First-principles data

Within HSE06, paraelectric LiTaO3 is found to have an enthalpy of formation of -2.82 eV atom⁻¹. Measurements on LiTaO3 (rhombohedral, R3c) find a formation enthalpy of -1416 kJ/mol (powder, 298 K, oxide melt solution calorimetry with thermochemical cycle). Hf2ZrO in Cc (+0.5% biaxial strain parallel to (001)) was studied in v2-sregTM, where its DOS within ~0.2 eV of EF equals 0.337 states/eV per atom. Mn2PtPdNi2 in P4/mmm (4 GPa) was studied in HSE06, where its volume per atom equals 13.6 Å³/atom. Within r2SCAN, Ag2ZnGeSe3Te in Cm is found to have a volume per atom of 26.2 Å³/atom. CaVSe3 in Pnma was studied in r2SCAN+rVV10, where its DOS within ~0.4 eV of EF equals 0.473 states/eV per atom, its spin polarization P close to the Fermi level equals 80.53 % and its largest on-site spin moment equals 1.597 Bohr magnetons. Al4PAsSb2 in Cm was studied in r2SCAN, where its volume per atom equals 25.3 Å³/atom. Within r2SCAN, Zn4N in Pm-3m is found to have a DOS within ~0.2 eV of EF of 0.302 states/eV per atom. Zn3Mg3Se2Te4 in Cm was studied in PBEsol, where its ρ equals 4.570 g/cm3, its mean NN distance equals 2.572 Å, its a equals 16.21 Å, its length of lattice vector b equals 4.287 Å, its c-axis lattice parameter equals 10.17 Å and its cell angle beta (conventional cell) equals 105.6 deg. WNb2S6 in P-6m2 was studied in BEEF-vdW, where its enthalpy of formation equals -0.99 eV atom⁻¹. InGa3BP5 in R3m (biaxially strained by -2.25% in the (11-20) plane, cell otherwise fixed) was studied in GW (G0W0@r2SCAN), where its calculated energy band gap equals 0.85 eV. Within TASK, PdNi6Au2In3 in P3m1 is found to have a DOS within ~0.4 eV of EF of 0.741 states/eV per atom. Within MS-B86bl, Hf3Nb3N4O6 in Amm2 is found to have a calculated energy band gap of 0.00 eV. Within PET-OMat-S (machine-learned potential), Li4AuCu3 in Pmm2 is found to have an enthalpy of formation of -0.12 eV atom⁻¹. Within PBEsol, Sr2VPtO6 in Fm-3m is found to have an enthalpy of formation of -2.14 eV atom⁻¹. NiAg3Al3 in R3m was studied in PET-OMat-S (machine-learned potential), where its elastic constant C44 equals 28.40 GPa, its Hill-averaged Poisson ratio equals 0.356, its polycrystalline longitudinal sound velocity equals 4.452 km/s, its aggregate shear-wave velocity VS equals 2.103 km/s and its Debye temperature ΘD from the average sound velocity equals 279.9 K. Ta6GaSi in P-6m2 was studied in r2SCAN, where its ρ equals 14.38 g/cm3, its mean NN distance equals 2.834 Å, its a equals 5.730 Å, its c-axis lattice parameter equals 4.808 Å and its mean Ta-site bond distance (CN = 12) equals 2.890 Å. Within SevenNet-l3i5 (machine-learned potential), Cu3SbS4 in Amm2 (atomic ordering with Imm2 symmetry) (remark: doubtful: a label or description may not fit the structure that was computed) is found to have an enthalpy of formation of -0.17 eV atom⁻¹. As measured, Cu3SbS4 (I-42m) has a formation enthalpy of -200 kJ/mol, or -0.259 eV/atom (298 K, EMF). Within HSE12s, CeIrAl4Ga2 in P4/mmm (in the unit cell of CeIrAl4Si2) (remark: doubtful: a missing or small moment may come from starting with too little spin, or none) is found to have a DOS within ~0.2 eV of EF of 0.369 states/eV per atom. Hf2SnS5Se in P3m1 was studied in rev-vdW-DF2, where its electron band mass equals 0.50 m0. Within LDA, Ba4BiTe2I in I4/mmm is found to have a volume per atom of 41.4 Å³/atom. scheelite-type YVO4 in I41/a (+2.4% biaxial strain in the (100) plane, other dimensions held) was studied in WC, where its calculated minimum direct band gap equals 2.843 eV. When unstrained YVO4 (I41/amd) is measured, the band gap is 3.8 eV. Within PBE0, NaIn4I5 in R-3m (biaxially strained by +3.6% in the (0001) plane, cell otherwise fixed) is found to have a calculated minimum direct band gap of 2.936 eV. Within PBEsol, GeZr3SnO10 in R3m (in the unit cell of HfZr3SnO10) is found to have a directionally averaged hole effective mass (harmonic mean) of 1.912 m0. Co4P4Se3S in R3 (in the unit cell of Rh4P4Se3S) was studied in GW (G0W0@PBEsol), where its calculated minimum direct band gap equals 1.412 eV.